Simulation summary

r²SCAN gives trigonal K2Hf(BO3)2 in P-3, trigonal a net moment of 0.00 μB per atom.
r²SCAN gives zinc-blende GaAs in F-43m an energy of formation of -0.45 eV per atom. In experiments on it, the formation enthalpy is -17 kcal/mol, or -0.369 eV/atom (298 K).
HSE gives Mg4P2Te in R-3m a volume of 25.7 Å³ per atom.
r²SCAN predicts that Sr2NiZrO6 in I4/m has a net moment of 0.00 μB per atom.
r2SCAN+rVV10 predicts that rhombohedral strontium silver tin telluride (SrAg2Sn2Te4) in R-3m, rhombohedral has a static permittivity of 60.7.
r²SCAN gives tetragonal Ni2Po2Cl in I4/mmm, tetragonal a density of 8.62 g/cm³, an energy above competing phases of 183 meV/atom, a cohesive energy of 3.18 eV/atom and a states at Fermi level of 0.82 per eV per atom.
a learned potential, Reuss's bound at 300 K, on a structure that the potential relaxed and DFT didn't predicts that cubic lanthanum telluride (La3Te4) in I-43d, cubic has a Reuss bulk modulus at 300 K by a learned potential of 57.6 GPa. In experiments on La3Te4 (I-43d), the bulk modulus is 50 GPa (experimental value quoted in Table 1).
GGA-PBEsol predicts that Li3MgPt2Ge2 in R3m (wavelength: 633, thickness: 10) has a yellowness b* of 41, a chroma C* of 48, a share of sunlight that a flat surface absorbs of 30 %, a transmittance of daylight through a film 10 nm thick of 75 %, a width of the hyperbolic range of photon energy of 0.00 eV and a contrast of the reflectance between polarisations at 633 nm of 1 points.
HSE predicts that monoclinic lithium zirconium sulfide (Li2ZrS3) in C2/c, monoclinic has a computed least direct gap of 2.05 eV.
r²SCAN gives tetragonal Ba6CdSn3Nb2O18 in I4mm, tetragonal a net moment of 0.00 μB per atom.
r²SCAN gives orthorhombic Th-Hf compound ThHf in Pnma, orthorhombic a volume of 27.3 Å³ per atom.
HSE gives RbCuO in Pnma a volume of 23.6 Å³ per atom. In experiments on RbCuO (I4/m), the volume is 22.12 Å³/atom (diffraction).
r²SCAN predicts that alpha-LaS2 has an energy of formation of -2.15 eV per atom. In the lab, LaS2 (phase not stated) shows a formation enthalpy of -148.3 kcal/mol (298 K).
rev-vdW-DF2 predicts that α-HfNI has a net moment of 0.00 μB per atom.
r2SCAN+rVV10 predicts that triclinic Na2Ba2UO2S4 in P-1, triclinic has a volume of 23.0 Å³ per atom. As measured, it has a volume of 22.92 Å³/atom (100 K, diffraction).
r2SCAN+rVV10 predicts that RbTlBr3 in Fm-3m has a hole mass in the heaviest direction of 0.48 mₑ, a holes' distance to the next band at their edge of 1.65 eV, an electrons' least distance to the next band, among the states near their edge of 4.12 eV, a holes' least distance to the next band, among the states near their edge of 1.33 eV, a distance from the electrons' edge to the other spin's of 0.00 eV and a distance from the holes' edge to the other spin's of 0.00 eV.